DFT results

Eu3Ni13B2 (space group #191) was studied in r²SCAN, where its maximum magnetic moment on an individual atom equals 6.62 μ_B, its saturation magnetic polarisation Js equals 0.85 T, its absolute spin polarisation at the Fermi level equals 74 % and its magnetic energy difference ΔE = E_other − EFM (lowest-energy other order) equals -42 meV per magnetic atom.
Within r²SCAN, BaYMn2O5 (space group #123) is found to have a maximum magnetic moment on an individual atom of 3.54 μ_B, a saturation magnetic polarisation Js of 0.00 T, an absolute spin polarisation at the Fermi level of 0.0 % and a magnetic energy difference ΔE = E_other − EFM (lowest-energy other order) of -138 meV per magnetic atom. Experiment gives BaYMn2O5 (P4/nmm) an ordered moment of 2.91 μB (for Mn, powder neutron diffraction) and a saturation moment per atom of 0.1056 μB (powder, magnetization).
Within GGA-PBE, D019 Fe3Sn is found to have a maximum magnetic moment on an individual atom of 2.35 μ_B, a saturation magnetic polarisation Js of 1.45 T, an absolute spin polarisation at the Fermi level of 0.0 % and a magnetic energy difference ΔE = E_other − EFM (lowest-energy other order) of 44 meV per magnetic atom. Experiment gives it an ordered moment of 2.27 μB (D0_19, for Fe, 77 K) and a saturation magnetisation of 1.48 T (300 K).
Within r²SCAN, ScCrC2 (space group #59) is found to have a maximum magnetic moment on an individual atom of 1.20 μ_B, a saturation magnetic polarisation Js of 0.31 T, an absolute spin polarisation at the Fermi level of 4 % and a magnetic energy difference ΔE = E_other − EFM (lowest-energy other order) of 4 meV per magnetic atom.
Within r²SCAN+U, Hg2AlCrF5 (space group #65) is found to have a maximum magnetic moment on an individual atom of 2.98 μ_B, a saturation magnetic polarisation Js of 0.00 T and a magnetic energy difference ΔE = E_other − EFM (lowest-energy other order) of -53 meV per magnetic atom.
Mn4Ni3Pt (space group #139) was studied in r²SCAN, where its maximum magnetic moment on an individual atom equals 3.75 μ_B, its saturation magnetic polarisation Js equals 0.00 T, its absolute spin polarisation at the Fermi level equals 0.0 % and its magnetic energy difference ΔE = E_other − EFM (lowest-energy other order) equals -35 meV per magnetic atom.
Cs4NiO5 (space group #8) was studied in r²SCAN+U (remark: the magnetic order is undecided), where its maximum magnetic moment on an individual atom equals 0.76 μ_B, its saturation magnetic polarisation Js equals 0.05 T, its absolute spin polarisation at the Fermi level equals 98 % and its magnetic energy difference ΔE = E_other − EFM (lowest-energy other order) equals 11 meV per magnetic atom.
KYbMn2O6 (space group #65) was studied in r²SCAN, where its maximum magnetic moment on an individual atom equals 2.36 μ_B and its saturation magnetic polarisation Js equals 0.00 T.